Calculated properties

PBEsol gives a sheet of NbWTe3S a ΔE_f of -0.41 eV/atom.
PBE predicts that a neutral S monovacancy (next to 3 Al and 1 Ga) in AlGaS3 (C2/m) (cell size N_atoms = 30) has an avg. 1NN radial relaxation around the defect (+ outward, − inward) of -0.004 Å and a maximum atomic displacement in the host lattice of 0.897 Å.
LDA predicts that the (010) surface of Si2GeN4 (P21/m) (7.4 Å film) has an electron affinity (EA) of 5.03 eV.
PBEsol gives Nb substituting for Mo in WMoN2 (Pmm2) (1 in 8) a ΔE_sub of -1.75 eV.
MACE-MPA-0+D3(BJ) (machine-learned potential) gives ZrGe2Si3O12 (P1) a Voigt–Reuss–Hill shear modulus of 23.80 GPa, an E_VRH of 58.60 GPa, a highest zone-center phonon frequency of the computed cell of 1054 cm^-1, a ν_H of 0.231, an aggregate compressional wave velocity V_P of 4.399 km s⁻¹ and a transverse acoustic velocity v_T in polycrystalline form of 2.602 km s⁻¹.
PBE predicts that Au2K2GeSe4 (Fddd) has an atomic volume of 29.8 Å^3/atom.
HSE06 predicts that a film, in (11-20) orientation, of MgSiAs2 (film thickness ~10 Å, plane indexed on the ordered lattice, P replacing the outermost As atoms) has an electron affinity (EA) of 4.11 eV.
PBE predicts that an Al substitutional on Pb in TiPbO3 (P-1) (1 out of 8) has an a of 3.760 Å, a lattice parameter b of 9.199 Å, a c of 8.973 Å, a ⟨d_NN⟩ (dopant site, 5-fold coordination) of 1.902 Å and a per-atom volume change ΔV/V_0 of -2.723 %.
PBE gives Sn4Rb2Cl5Br5 (Cm) (remark: doubtful) a harmonic average of the effective mass of holes over crystal directions of 2.429 m_0.
PBEsol predicts that Nb2Hf2C2PN (I4/mmm) has a bulk modulus B of 244 GPa.
PBE+D3(BJ) gives a freestanding sheet of ZrSSe (P3m1) (2-layer) an average nearest-neighbor distance of 2.601 Å, a thickness t measured between outermost atomic centres of 8.964 Å and an average interlayer distance d of 5.910 Å.
MACE-MPA-0 (machine-learned potential) gives a (010)-oriented surface of Cu3In2YO6 (C2/m) (film thickness 10.1 Å) a surface energy σ of 0.77 J/m2.
When Ga0.75Al0.25As (alloy, F-43m) is measured, the band gap is 1.81 eV (film, 300 K, direct, reflectivity). AM05 predicts that a (010)-oriented surface of AlGa3As4 (Cm) (film thickness 8.2 Å) has a computed energy band gap of 1.16 eV.
PBE+D3(BJ) predicts that a sheet of ScPd5I2 (I4/mmm) (1 layer) has an average nearest-neighbor distance of 2.750 Å, a thickness t measured between outermost atomic centres of 7.471 Å and an a of 4.049 Å.
LDA gives a (100)-oriented surface of Bi2O2S (I4/mmm) (film thickness 3.8 Å) an E_vac − E_VBM of 5.25 eV.
PBE+D3(BJ) predicts that a sheet of HfSeTe (P3m1) (5 layers) has a cleavage energy E_cl of 0.48 J/m2.
PET-OMat-S (machine-learned potential) predicts that a (100)-oriented surface of beta-Ga2O3 (C2/m) (film thickness 6.0 Å) has a surface energy σ of 0.41 J/m2.
LDA predicts that a Br substitutional on S in Ga2In2SSe3 (P3m1) (1 out of 4) (remark: doubtful: the moment doesn't fit the electron count, so bands are partly filled on this k-mesh) has a total spin magnetic moment of the cell of 0.556 Bohr magnetons and a largest on-site spin moment of 0.082 Bohr magnetons.
When NbScO4 (P2/c) is measured, the band gap is 4.8 eV (monoclinic wolframite-type, powder, UV-vis diffuse reflectance). HSE06 gives monoclinic wolframite NbScO4 a computed E_g (direct) of 5.204 eV.
PBE gives ZnCd2MgTe4 (I-4) a harmonic average of the effective mass of holes over crystal directions of 0.206 m_0.
r2SCAN+D3(BJ) predicts that a freestanding sheet of Bi2Te2Se (R-3m) (1 monolayer) (remark: doubtful: it includes the strain energy of another functional's geometry) has a ΔE_f of -0.29 eV/atom.
LDA predicts that a (111)-oriented surface of vacancy-ordered double perovskite Rb2TeCl6 (film thickness 12.2 Å) has an E_vac − E_VBM of 6.28 eV.
LDA gives ZrHfY2O7 (Imma) a computed energy band gap of 2.93 eV.
SevenNet-0 (machine-learned potential) predicts that the (100) surface of CaC2-type LuC2 (I4/mmm) (7.0 Å film) has a surface energy σ of 0.92 J/m2.